Simulation summary

ZrPdZn (space group P63/mmc, hexagonal) by DFT-r2SCAN → volume per atom 16.6 Å^3/atom
Sr4SiTeSe (space group Pnma) by r2SCAN+rVV10 → volume per atom 34.4 Å^3/atom
YIrO3 (space group R-3, rhombohedral) by DFT-HSE06 → volume per atom 12.5 Å^3/atom
wurtz-stannite Ag2CdGeS4 by r2SCAN+rVV10 → volume per atom 22.6 Å^3/atom
LaNi9Ge2 (space group I41/amd, tetragonal) by DFT-r2SCAN → volume per atom 12.8 Å^3/atom
B2 LuIr (space group Pm-3m) by DFT-r2SCAN → volume per atom 18.6 Å^3/atom [experimental value: volume = 18.46 Å³/atom (diffraction)]
Al4Si33C36 (space group P3m1, trigonal), no spin by DFT-r2SCAN → volume per atom 10.4 Å^3/atom
Zn3SiAs2S2 (space group P-4m2, tetragonal) by DFT-r2SCAN → volume per atom 20.5 Å^3/atom
Sc4TaN5 (space group Immm, orthorhombic) by r2SCAN+rVV10 → volume per atom 11.0 Å^3/atom
ilmenite-type LiNbO3 (space group R-3) by DFT-r2SCAN → volume per atom 11.1 Å^3/atom [experimental value: volume = 11.26 Å³/atom (diffraction)]
BaCuSi (space group P213, cubic) by DFT-r2SCAN → volume per atom 24.1 Å^3/atom
ZrSnN2 (space group R3m) by DFT-HSE06 → volume per atom 16.6 Å^3/atom
PbAl2O4 (space group Ama2, orthorhombic) by DFT-r2SCAN → volume per atom 14.1 Å^3/atom [experimental value: volume = 14.14 Å³/atom (diffraction)]
Ti8O15 (space group P-1, triclinic) by r2SCAN+U → volume per atom 10.6 Å^3/atom [experimental value: volume = 10.52 Å³/atom (diffraction)]
CsRh4Ge3 (space group P4/mmm) by r2SCAN+rVV10 → volume per atom 20.9 Å^3/atom
NaV4S8 (space group Cm, monoclinic) by DFT-r2SCAN → volume per atom 20.9 Å^3/atom
Ba2CaMoO6 (space group I4/m, tetragonal) by DFT-r2SCAN → volume per atom 14.8 Å^3/atom [experimental value: Ba2CaMoO6 (Fm-3m): volume = 14.71 Å³/atom (diffraction)]
Tl3Hf7TaSb4S24 (space group P312) by DFT-r2SCAN → volume per atom 28.7 Å^3/atom
Li9In2N5 (space group P-1, triclinic) by r2SCANh → volume per atom 10.1 Å^3/atom
BiInSe3 (space group P321, trigonal) by r2SCAN+rVV10 → volume per atom 28.3 Å^3/atom
Na3In2AlTe6 (space group I-42d, tetragonal) by r2SCAN+rVV10 → volume per atom 35.8 Å^3/atom
Mn10Zn2C5 (space group C2/m, monoclinic) by DFT-r2SCAN → volume per atom 11.0 Å^3/atom
TiNb2Se6 (space group P-3m1) by r2SCAN+rVV10 → volume per atom 22.2 Å^3/atom
Mo5N6 (space group P63/mcm) by DFT-r2SCAN → volume per atom 10.4 Å^3/atom